Calculations on ordered Cd0.25Zn0.75O (space group P-4m2) (-2.25% biaxial strain in the (001) plane, other dimensions held) with DFT (LDA) yield an energy relative to the unstrained cell of 12.85 meV/atom and a mean in-plane stress, positive in tension of -7.756 GPa.

Calculations on C18Cl12 (space group C2/c) with PET-MAD-S 1.6+D3(BJ) (machine-learned potential) yield a formation energy of -0.04 eV/atom.

Calculations on Ba3Co2O6 (space group I4/mmm) with PBE+U yield a volume of 15.8 Å³/atom.

Calculations on CaCuFeGe2 (space group I-4m2) (-1.2% biaxial strain in the (001) plane) with PBEsol+DMFT (remark: not the ground state) yield a largest lasting moment of a d shell in the paramagnet of 1.368 μB, a largest instantaneous moment of a d shell of 2.096 μB and a mass enhancement of the quasiparticles of 2.648.

With MACE-MPA-0+D3(BJ) (machine-learned potential), we obtain for CO2 (space group P42/mnm) (started as P42/mnm) (remark: doubtful: it relaxed to a cell whose proportions differ from the given one's by over 8%) a volume of 17.1 Å³/atom. When CO2 (Pa-3) is measured, the volume is 14.82 Å³/atom (150 K, diffraction).

With PET-OMat-S (machine-learned potential), we obtain for BaVP2 (space group P4/nmm) (remark: without LO-TO splitting) a highest zone-center phonon frequency of 445 cm-1.

With PBEsol+SOC, we obtain for NpOSe (space group P4/nmm) (+2.4% uniaxial strain along [100]) a largest spin moment on one atom of 2.806 μB and a largest orbital moment on one atom, in size of 2.417 μB.

Calculations on C4H5BrClN3 (space group P-1) (at 0.5 GPa) with HISS yield a calculated smallest direct gap of 3.770 eV.

Calculations on B2 RuAl (space group Pm-3m) (+1.6% biaxial strain in the (110) plane) with DFT-HSE06 yield a calculated band gap of 0.00 eV. Experiment gives unstrained RuAl (Pm-3m) a band gap of 0 eV (metallic, no gap).

With LAK, we obtain for HfTiTa2Si8 (space group P2) (remark: doubtful: it includes the strain energy of another functional's geometry) a formation energy of -0.35 eV/atom.

With DFT-r2SCAN, we obtain for MgIn2Se2Te2 (space group C2) (-2.4% biaxial strain in the (001) plane) a calculated band gap of 1.47 eV.

With DFT-PBEsol, we obtain for V2OF5 (space group C2) (-1.2% biaxial strain in the (001) plane) a density of states within about 0.2 eV of the Fermi level of 0.546 states/eV per atom, a spin polarisation near the Fermi level of 100 %, an energy relative to the unstrained cell of 0.448 meV/atom and a mean in-plane stress, positive in tension of -0.412 GPa.

Calculations on Mg5NiIn (space group P4/mmm) (+0.75% biaxial strain in the (001) plane) with DFT-PBEsol yield a volume of 20.3 Å³/atom.

Calculations on CSe2 (space group P4_2/mnm) (at 3 GPa) with rVV10 yield a mean electron effective mass of 0.58 m_e.

With mBEEF, we obtain for In2AlF6 (space group C2/m) a density of states within about 0.2 eV of the Fermi level of 0.054 states/eV per atom.

Calculations on Ge6H16O4P2 (space group P-1) with rVV10 yield a hole mass (harmonic mean over directions) of 1.460 m_e, a shear modulus (Hill average) of 5.02 GPa, a Young's modulus (Hill average) of 13.32 GPa and a Poisson's ratio (Hill average) of 0.326.